First-principles data

DFT-PBE predicts that NiAs [F-43m] has a volume of 18.6 A^3/atom. Experiment gives NiAs (P63/mmc) a volume of 14.07 Å³/atom (diffraction).

PBE+U gives Sr3NiO4F [I4/mcm] a formation energy from the elements of -2.69 eV/atom.

DFT-PBEsol predicts that Cu3Ag3Sn2 [Pmm2] (-1% biaxial strain in the (001) plane) has a longest Ag–neighbour distance in the first coordination sphere of 3.054 Å and an ε_zz (z normal to the (001) plane) of 1.402 %.

PET-MAD-S 1.6 (machine-learned potential) predicts that C15 Laves phase BaPd2 (under biaxial strain of +1.6% in the (001) plane) has a volume of 21.6 A^3/atom.

DFT-PBEsol predicts that antifluorite sodium oxide (remark: doubtful: it includes the strain energy of another functional's geometry) has an energy difference ΔE with respect to the P63/mmc phase of -149.1 meV per atom.

PBE0@PBE gives Cs2NaAlCl6 [Fm-3m] (-2% biaxial strain in the (001) plane) a calculated energy band gap of 6.38 eV.

PET-MAD-S 1.6 (machine-learned potential) gives TaW4Mo3 [Cmmm] a formation energy from the elements of -0.03 eV/atom.

GFN1-xTB (tight binding) predicts that CuPt-ordered Ga2PAs (uniaxial [0001] strain of +3%) has an E(ε) − E(0) of 6.729 meV per atom and an axial stress under uniaxial loading (tensile positive) of 3.071 GPa.

MACE-MPA-0 (machine-learned potential) predicts that 6H-SiC [P63mc] (+2% biaxial strain in the (0001) plane, other dimensions held) has an E(ε) − E(0) of 15.07 meV per atom and a direction-averaged in-plane stress σ_ip (positive for tension) of 11.00 GPa.

HSE06@PBE gives Ga2SeS [P-6m2] a calculated E_g (direct) of 1.768 eV.

DFT-PBE gives tungsten trioxide [Cmcm] (under biaxial strain of +0.8% in the (010) plane) a unit cell dimension a of 5.557 Å, a b-axis lattice constant of 5.494 Å, a c lattice constant of 7.598 Å, a mass density of 6.638 g/cm3, an average nearest-neighbor distance of 1.829 Å and a distance from oxygen to the closest atom in its first coordination shell of 1.798 Å. In the lab, unstrained WO3 (monoclinic, P21/c) shows a density of 7.2 g/cm³.

Stillinger-Weber (force field) gives CdZn5S3Te3 [P3m1] a B_0 of 88 GPa.

HSE06@PBE predicts that Ga7Te10 (gallium telluride) [R32] (+2.4% strain along the [1-100] axis, no transverse cell relaxation) has a calculated E_g (direct) of 1.584 eV.

DFT-PBE predicts that SnMgGe2N4 [Cm] (under biaxial strain of +2.4% in the (001) plane) (remark: doubtful) has a hole effective mass (harmonic mean over directions) of 1.020 m_0.

DFT-r2SCAN gives LaYAl2O6 (lanthanum yttrium aluminum oxide) [R32] (uniaxial [11-20] strain of +3.6%) (remark: doubtful: two programs disagree under PBEsol) a m_e* of 1.12 m_0.

DFT-PBEsol gives barium selenate [F-43m] a volume of 18.0 A^3/atom. In the lab, BaSeO4 (Pnma) shows a volume of 15.65 Å³/atom (diffraction).

DFT (LDA) predicts that Co2SiO4 [I-42m] has a near-Fermi-level density of states (DOS, window half-width ≈ 0.2 eV) of 0.622 states/eV per atom, a spin polarization P close to the Fermi level of -99.98 % and a highest spin moment of any atom of 2.496 μ_B. Measurements on Co2SiO4 (Pnma) find an ordered moment of 3.87 μB (single crystal, for Co, Co1 site (4a), neutron diffraction).

DFT (LDA) gives cubic perovskite barium titanate (under biaxial strain of -1% in the (111) plane) a m_e* of 0.56 m_0. Experiment gives unstrained BaTiO3 (P4mm) an electron mass of 6.5 m_e.

PBE+D3(BJ) predicts that As2InB3N6 [P3m1] has a volume of 12.2 A^3/atom.

r2SCAN+D4 predicts that magnesium orthosilicate [Fd-3m] (+5.4% shear deformation between [001] and [110]) has an E(ε) − E(0) of 11.91 meV per atom and a τ of 7.602 GPa.

PBE+D3(BJ) gives B1 cesium iodide (remark: without LO-TO splitting) a top zone-centre optical mode of 62 cm^-1. Measurements on CsI (Pm-3m) find a highest zone-centre phonon of 63.71 cm⁻¹ (measured phonon dispersion).

SevenNet-l3i5 (machine-learned potential) predicts that MgZnGa4O8 (magnesium zinc gallium oxide) [F-43m] (under biaxial strain of +2.4% in the (110) plane) has an E(ε) − E(0) of 11.48 meV per atom and a direction-averaged in-plane stress σ_ip (positive for tension) of 6.984 GPa.

GFN1-xTB (tight binding) gives WMo3Se8 (tungsten molybdenum selenide) [Pmm2] (uniaxial [100] strain of +1.5%) (remark: doubtful: it relaxed to a cell whose proportions differ from the given one's by over 8%) a calculated E_g (direct) of 1.175 eV.

MACE-MPA-0 (machine-learned potential) predicts that AgGaOS [R3m] has a formation energy from the elements of -0.64 eV/atom.